| Crystal | Symmetry | Method | Result | measured |
|---|---|---|---|---|
| KNa2TiCl6 | P1 | DFT-HSE06 | magnitude of the largest Ti magnetic moment within atomic spheres 0.83 Bohr magnetons | - |
| CsKIrF6 | P312 | DFT-HSE06 | magnitude of the largest Ir magnetic moment within atomic spheres 0.55 Bohr magnetons | - |
| Mn$_{2}$LiKF$_{6}$ | R3, rhombohedral | DFT-HSE06 | magnitude of the largest Mn magnetic moment within atomic spheres 4.25 Bohr magnetons | - |
| Fr3Mn2Cl8 | C2/m | DFT-HSE06 | magnitude of the largest Mn magnetic moment within atomic spheres 4.04 Bohr magnetons | - |
| CrI2 | Cmc21 | DFT-HSE06 | magnitude of the largest Cr magnetic moment within atomic spheres 3.71 Bohr magnetons | ordered moment 2.95 μB (for Cr, 8 K, time-of-flight neutron powder diffraction) |
| CuSr$_{2}$F$_{8}$ | P$\bar{1}$, triclinic | DFT-HSE06 | magnitude of the largest F magnetic moment within atomic spheres 0.48 Bohr magnetons | - |
| CoLi$_{2}$GeO$_{4}$ | Pc, monoclinic | DFT-HSE06 | magnitude of the largest Co magnetic moment within atomic spheres 2.51 Bohr magnetons | - |
| beta-CrTl$_{4}$I$_{6}$ | - | DFT-HSE06 | magnitude of the largest Cr magnetic moment within atomic spheres 3.71 Bohr magnetons | - |